{"compound": "PbSiGe2", "space_group": "P3m1, #156", "system": "biaxially strained by +0.75% in the (0001) plane", "method": "PBE", "density of states at the Fermi level [states/eV per atom]": 0.248, "strain-induced change in total energy [meV per atom]": 0.816, "mean in-plane normal stress in the tension-positive convention [GPa]": 0.746}
{"compound": "WMo3Se8", "space_group": "Pmm2, #25", "system": "+2.25% [100] uniaxial strain, lateral dimensions fixed", "method": "GFN1-xTB (tight binding)", "remark": "doubtful: it relaxed to a cell whose proportions differ from the given one's by over 8%", "strain-induced change in total energy [meV per atom]": 4.082, "axial stress under uniaxial loading (tensile positive) [GPa]": 2.877}
{"compound": "CaPbHf2O6", "space_group": "Pmm2, #25", "method": "PBE", "remark": "doubtful: it includes the strain energy of another functional's geometry", "formation energy [eV atom⁻¹]": -2.9}
{"compound": "SnGe2SiO8", "space_group": "P2, #3", "method": "SCAN", "remark": "doubtful: it includes the strain energy of another functional's geometry", "formation energy [eV atom⁻¹]": -2.1}
{"compound": "ZrTi3Si2Ge2", "space_group": "Pm, #6", "method": "r2SCAN", "density of states within about 0.2 eV of the Fermi energy [states/eV per atom]": 0.399}
{"compound": "NbZn2", "space_group": "Fd-3m, #227", "method": "PBE", "remark": "without LO-TO splitting", "highest phonon wavenumber at q = 0 (without LO–TO splitting) [cm⁻¹]": 322}
{"compound": "K6MnTe4", "space_group": "P6_3mc, #186", "system": "magnetic ordering: ferromagnetic", "experimental value": "K6MnTe4 (P63mc): a = 10.911, c = 8.387 Å (diffraction)", "method": "PBEsol", "lattice constant a [Å]": 10.84, "c-axis length [Å]": 8.301, "density [g cm⁻³]": 3.148, "average nearest-neighbor distance ⟨d_NN⟩ [Å]": 3.130}
{"compound": "KMgSb", "space_group": "P4/nmm, #129", "system": "biaxially strained by -4.5% in the (110) plane", "method": "LDA", "orientationally averaged effective hole mass (harmonic average) [m_e]": 0.513, "mean in-plane normal stress in the tension-positive convention [GPa]": -3.422}
{"compound": "MgZn3O4", "space_group": "P3m1", "system": "-2.4% biaxial strain in the (0001) plane", "method": "PBEsol", "average volume per atom [Å³/atom]": 12}
{"compound": "SbTaF8", "space_group": "P2/m, #10", "method": "PBE+D3(BJ)", "electron band mass [m_e]": 1.12}
{"compound": "glaserite-type K3NaSe2O8", "space_group": "P-3m1", "method": "PBEsol", "stiffness matrix element C33 [GPa]": 70.04, "stiffness matrix element C44 [GPa]": 14.63, "Poisson's ratio (Hill)": 0.257, "longitudinal wave velocity of the polycrystalline aggregate [km s⁻¹]": 4.122, "aggregate shear-wave velocity V_S [km s⁻¹]": 2.356, "θ_D from elastic constants [K]": 310.0}
{"compound": "In2Ga5AlN8", "space_group": "P3m1, #156", "method": "PBE", "average volume per atom [Å³/atom]": 13}